Calculated properties

With DFT (PBEsol), we obtain for Sc4ZrRh5 (space group P4/mmm) a bulk modulus of 153 GPa. With EAM (force field), we obtain for Co2AgAl4 (space group R-3m) (remark: doubtful: it relaxed to a cell whose proportions differ from the given one's by over 8%) a bulk modulus of 107 GPa. With HSE06+D3, we obtain for H4Hg2N2BrCl (space group Pmm2) a bulk modulus of 32 GPa. With DFT (PBEsol), we obtain for K2AgAuSe2 (space group Amm2) a bulk modulus of 35 GPa. With DFT (PBEsol), we obtain for Sc5SeS5 (space group C2/m) a bulk modulus of 87 GPa. With HSE06 hybrid DFT, we obtain for Ca4Pb6As6O24BrCl (space group P-3) a bulk modulus of 62 GPa. Calculations on Ba2SrBi2 (space group P-3m1) with MACE-MPA-0 (machine-learned potential) yield a bulk modulus of 18 GPa. Calculations on CaCuO2 (space group Cmmm) with SevenNet-0 (machine-learned potential) yield a bulk modulus of 114 GPa. When CaCuO2 (P4/mmm) is measured, the bulk modulus is 96 GPa. Calculations on InAl3As2P2 (space group Pmm2) with DFT (PBEsol) yield a bulk modulus of 74 GPa. Calculations on CaScNi2Al4 (space group Amm2) with PET-OMat-S (machine-learned potential) yield a bulk modulus of 82 GPa. Calculations on MgHg2STeSe (space group P1) with r2SCAN meta-GGA yield a bulk modulus of 47 GPa. With PET-OMat-S (machine-learned potential), we obtain for Ba2Sr2Bi2S (space group I4/mmm) a bulk modulus of 29 GPa. With PET-MAD-S 1.6 (machine-learned potential), we obtain for Zr2ZnN (space group Cmcm) a bulk modulus of 133 GPa. Calculations on TaIrCuNi3 (space group R3m) with HSE06 hybrid DFT yield a bulk modulus of 258 GPa. With PET-OMAD-S (machine-learned potential), we obtain for Pd8Zn3P2 (space group Cmmm) (remark: doubtful: it relaxed to a cell whose proportions differ from the given one's by over 8%) a bulk modulus of 155 GPa. Calculations on chalcopyrite ZnSiP2 with MACE-MPA-0 (machine-learned potential) yield a bulk modulus of 92 GPa. In experiments on it, the bulk modulus is 97.5 GPa (powder).